Calculated properties

| compound | space group | case | method | remark | result | experiment |
|---|---|---|---|---|---|---|
| potassium chloride (KCl) | Pm$\bar{3}$m | - | r2SCAN | - | theoretical band gap 5.82 eV | KCl (rocksalt, Fm-3m): band gap 8.4 eV |
| SnGe$_3$Si$_4$C$_8$ | R3m | - | AM05 | - | electron effective mass 0.33 electron masses | - |
| alpha-silicon nitride | P31c | substitutional Ga on the Si site (site 1 of 2), site fraction 1/12 | PBE0 | doubtful | net spin moment of the cell 0.000 μB; largest spin moment on one atom 0.006 μB | - |
| LaZn$_2$ | Imma | (110) surface, 9.8-Å-thick slab | MACE-MPA-0 (machine-learned potential) | - | surface energy 1.01 J/m² | - |
| NaLaCd$_4$P$_4$ | P2/m | (100) surface, 21.0-Å-thick slab | PBEsol | - | electron affinity 3.47 eV | - |
| SiSn | Pmm2 | (100) surface, 10.7 Å film, hydrogen-capped | PBE | - | electron affinity 3.69 eV | - |
| SrCaSnPbO6 | I-4 | - | HSE06@PBE | - | theoretical band gap 2.12 eV | - |
| chalcopyrite AgInS2 | I-42d | (110) surface, 4.1 Å film | HSE06@PBE | - | electron affinity 3.78 eV | - |
| 3R-molybdenum ditelluride | - | - | LDA | - | volume 24.9 Å³ per atom | MoTe2 (P63/mmc): volume 24.96 Å³/atom (diffraction) |
| In2TeSe | R3m | sheet, 2 layers | PBE+D3(BJ) | - | mean distance to the nearest neighbour 2.747 Å; height between the outermost atoms 13.96 Å; mean spacing of the layers 8.480 Å | - |
| sodalite-type tetracalcium trialuminate | - | substitutional N on the O site (3-fold site), dopant: N, 7.69% | LDA | - | net spin moment of the cell 1 μB; largest spin moment on one atom 0.922 μB | - |
| YIr2Si2 | I4/mmm | (100) surface, 8.0 Å film | PBE | - | work function 4.38 eV | - |
| silicon (Si) | - | (111) surface, 12.6 Å thick hydrogen-passivated film | PBE | - | theoretical smallest direct gap 1.657 eV | bulk Si (Fd-3m): smallest direct gap 3.4 eV (300 K) |
| BiSi2NbO8 | I-4m2 | - | MACE-MPA-0 (machine-learned potential) | - | bulk modulus 176 GPa | - |
| calcium chloride (CaCl$_2$) | Fm$\bar{3}$m | (111) surface, 11.5-Å-thick slab | HSE06@PBE | - | ionization energy 8.31 eV | - |
| MgZnAl4S8 | F-43m | - | PBEsol | - | shear modulus (Hill average) 40.07 GPa; Young's modulus (Hill average) 104.5 GPa; highest zone-centre vibration of the computed cell 435.6 cm⁻¹; energy of mixing from ZnAl2S4 and MgAl2S4 in the Fd-3m structure 2.915 meV/atom; Poisson's ratio (Hill average) 0.304; longitudinal speed of sound in a polycrystal 6.931 km/s | - |